First-principles data

O6ScUY (No. 163) | r2SCAN meta-GGA | volume: 14 Å³/atom
C32H22F10N2O6 (No. 2) | r2SCAN+rVV10 | volume: 10 Å³/atom
AsEu3Se2 (No. 71) | r2SCAN+rVV10 | volume: 28 Å³/atom
Sr2Pd2Ge3 (Cmcm) | r2SCAN meta-GGA | volume: 22 Å³/atom
CuIrLa2O6 (No. 12) | r2SCAN+U | volume: 13 Å³/atom
Mo2Sc (No. 194) | r2SCAN meta-GGA | volume: 18 Å³/atom
Ba4Pd3Si (No. 25) | r2SCAN meta-GGA | volume: 32 Å³/atom
Cu5Ni5Sr2 (No. 47) | r2SCAN meta-GGA | volume: 15 Å³/atom
LaNi5Si2 (No. 71) | r2SCAN meta-GGA | volume: 14 Å³/atom
Ta5Ge (Cmmm) | r2SCAN meta-GGA | volume: 17 Å³/atom
CaAl4S7 (Pmn21) | r2SCAN meta-GGA | volume: 23 Å³/atom
Cs2LaCu3F12 (R-3m) | r2SCAN meta-GGA | volume: 16 Å³/atom
FeIr4P3Y2 (No. 115) | r2SCAN meta-GGA | volume: 16 Å³/atom
Ce2K3O6Sr (No. 12) | r2SCAN+U | volume: 18 Å³/atom
LaNi3Pt2 (No. 65) | r2SCAN meta-GGA | volume: 16 Å³/atom
CeCuGa3 (No. 107) | r2SCAN meta-GGA | volume: 19 Å³/atom; vs experimental value: volume 18.84 Å³/atom (293 K, diffraction)